When HNiOF (R3m, rhombohedral) (noncoplanar tetrahedral spin state) is calculated with HSE06, the calculated band gap E_g is 5.44 eV. When Co5Ni (Cmmm, orthorhombic) (+1.6% strain along [100], no Poisson relaxation) is calculated with HSEsol, the calculated band gap E_g is 0.00 eV. When Sn4Se3SC4N4F4 (Pm) is calculated with r²SCAN+rVV10, the calculated band gap E_g is 2.74 eV. We ran LDA (VWN) on Nb4W2Mo3 (P-3m1, trigonal) and found that its calculated band gap E_g is 0.00 eV. We ran HSE06 on TaCo4Ge5 (P4/mmm, tetragonal) and found that its calculated band gap E_g is 0.00 eV. We ran optPBE-vdW on Sr2ZnN2O8 (C2/m) and found that its calculated band gap E_g is 3.09 eV. We ran HSE06 on IrCu15 (P-6m2, hexagonal) and found that its calculated band gap E_g is 0.00 eV. When VWO4 (Pmn21) is calculated with HSE06, the calculated band gap E_g is 0.00 eV. When Mg3S2Se (Cm) is calculated with LDA, the calculated band gap E_g is 2.88 eV. We ran LDA on Re2SSeTe2 (R3m, rhombohedral) and found that its calculated band gap E_g is 0.00 eV. When NaIn3As2Se2 (P-4m2) is calculated with PBE0, the calculated band gap E_g is 1.76 eV. We ran PBE0 on Ba4Bi2S (I4/mmm, tetragonal) and found that its calculated band gap E_g is 1.48 eV. We ran HSE06 on Cu2ZnGeS4 (P-42m) (on the lattice of Cu2ZnSnS4) and found that its calculated band gap E_g is 0.90 eV. As measured, unstrained Cu2ZnGeS4 (phase not stated) has a band gap of 2.04 eV. When C8H6O4S2W (P-1) is calculated with HSE06+D3, the calculated band gap E_g is 2.65 eV. We ran HSE06 on MgZn2S3 (P-3m1, trigonal) and found that its calculated band gap E_g is 1.32 eV. When GeBi2Te4 (R-3m, rhombohedral) is calculated with HSE06, the calculated band gap E_g is 1.04 eV. As measured, it has a band gap of 0.23 eV. When TlNiScF6 (P312, trigonal) is calculated with r2SCAN, the calculated band gap E_g is 3.37 eV. We ran HSE06 on CdSc4Sb4Se (R3m, rhombohedral) (fixed CdAl4Sb4Se cell) and found that its calculated band gap E_g is 1.49 eV. When PbCa3O4 (Pm-3m) is calculated with PBEsol+D3, the calculated band gap E_g is 0.61 eV. When WPd2Pt (I4/mmm, tetragonal) (ε_biax = +4.5% in the (001) plane) is calculated with PBEsol, the calculated band gap E_g is 0.00 eV. When TiTe2 (P6_3/mmc, hexagonal) is calculated with HSE06+D3(BJ), the calculated band gap E_g is 0.00 eV. Measurements on TiTe2 (P-3m1) find a band gap of 0 eV (metallic, no gap). We ran r²SCAN+rVV10 on C2H10BN (P21/c) (at 3 GPa) and found that its calculated band gap E_g is 6.91 eV. We ran PBEsol on TaNb2MoW12 (Fmmm, orthorhombic) (at 12 GPa) and found that its calculated band gap E_g is 0.00 eV. We ran B3PW91 on trirutile ZnTa2O6 and found that its calculated band gap E_g is 4.71 eV. Experimentally, ZnTa2O6 (Pbcn) has a band gap of 4.36 eV.